Simulation summary

MACE-MPA-0 (machine-learned potential) run on cubic MgMnIrPt [F-43m, no. 216] (remark: not the ground state) finished: bulk modulus B = 169 GPa
PBEsol run on trigonal ScGaWO6 [P-31c, no. 163] finished: bulk modulus B = 177 GPa
PET-MAD-S 1.6 (machine-learned potential) run on cubic Rb2LiCdF6 [Fm-3m, no. 225] finished: bulk modulus B = 44 GPa
r2SCAN run on hexagonal TaCuSi [P63/mmc, no. 194] finished: bulk modulus B = 202 GPa
SevenNet-l3i5 (machine-learned potential) run on monoclinic NbPdNi2Si4 [Pm, no. 6] finished: bulk modulus B = 154 GPa
PBEsol run on tetragonal CaMgAuSi2 [I-4m2, no. 119], same cell size and shape as SrMgAuSi2 finished: bulk modulus B = 63 GPa
PBEsol run on cubic Ba2SrMoO6 [Fm-3m, no. 225] finished: bulk modulus B = 115 GPa
SevenNet-0 (machine-learned potential) run on triclinic HgBe2Zn2STe4 [P1, no. 1] finished: bulk modulus B = 49 GPa
SevenNet-0 (machine-learned potential) run on orthorhombic Ti3SiO [Cmcm, no. 63] finished: bulk modulus B = 169 GPa
PBEsol run on tetragonal V4Fe2NiPtSn4 [I-4, no. 82], same cell size and shape as Nb4Fe2NiPtSn4 finished: bulk modulus B = 110 GPa
SevenNet-l3i5 (machine-learned potential) run on tetragonal Ta4MoSi3 [I4/mcm, no. 140] finished: bulk modulus B = 199 GPa
rVV10 run on LuRuZn4 [F-43m] finished: bulk modulus B = 115 GPa
PBEsol run on Np [Im-3m] finished: bulk modulus B = 210 GPa; vs experiment: Np (Pnma): bulk modulus = 117 GPa (polycrystal, 298 K, ultrasonic pulse overlap)
HSE06 run on trigonal MgSb2O6 [P-31m, no. 162] finished: bulk modulus B = 129 GPa
PET-OMAD-S (machine-learned potential) run on tetragonal MgNbPt2 [P4/mmm, no. 123] finished: bulk modulus B = 162 GPa
r2SCAN run on tetragonal RbLiZnTe2 [I-4m2, no. 119] finished: bulk modulus B = 23 GPa
r2SCAN+D3(BJ) run on rhombohedral SrCl2 [R-3m, no. 166] finished: bulk modulus B = 19 GPa; vs experiment: SrCl2 (Fm-3m): bulk modulus = 34.3 GPa (195 K, from ultrasonic pulse-echo elastic constants)
HSE06 run on rhombohedral RbK2Cu3As2 [R-3m, no. 166] finished: bulk modulus B = 24 GPa
PBEsol run on orthorhombic Y3In5 [Cmmm, no. 65] finished: bulk modulus B = 63 GPa
r2SCAN run on Cs2Ca2PAs [P4mm], on the lattice of Cs2Sr2PAs finished: bulk modulus B = 13 GPa
SevenNet-0 (machine-learned potential) run on cubic MgZrCoIn [F-43m, no. 216] finished: bulk modulus B = 114 GPa
r2SCAN+rVV10 run on cubic CSe2 [Pa-3, no. 205] finished: bulk modulus B = 8 GPa
HSE06 run on cubic VRuFeIn [F-43m, no. 216] finished: bulk modulus B = 220 GPa
MACE-MPA-0 (machine-learned potential) run on tetragonal Sc3HfZn4 [P4/mmm, no. 123] finished: bulk modulus B = 70 GPa
PET-OMat-S (machine-learned potential) run on cubic YFeNi4 [F-43m, no. 216] finished: bulk modulus B = 136 GPa
r2SCAN run on rhombohedral YInF6 [R-3, no. 148] finished: bulk modulus B = 7 GPa
r2SCAN run on orthorhombic ReFe2Si3 [Cmmm, no. 65] (remark: doubtful) finished: bulk modulus B = 164 GPa
PBEsol run on tetragonal Ti2Ir2Co2ZnAl [P-4m2, no. 115] finished: bulk modulus B = 221 GPa
rVV10 run on trigonal Zr2PtS2Se4 [P3m1, no. 156] finished: bulk modulus B = 39 GPa
SevenNet-l3i5+D3(BJ) (machine-learned potential) run on triclinic Sc2Si4O11 [P-1, no. 2] finished: bulk modulus B = 62 GPa
SevenNet-0 (machine-learned potential) run on trigonal ZrTiVN3 [P-3m1, no. 164], P-3m1 configuration, 33% heteroatomic pairs finished: bulk modulus B = 238 GPa
PBEsol run on hexagonal LaTlSeTe [P-6m2, no. 187] finished: bulk modulus B = 36 GPa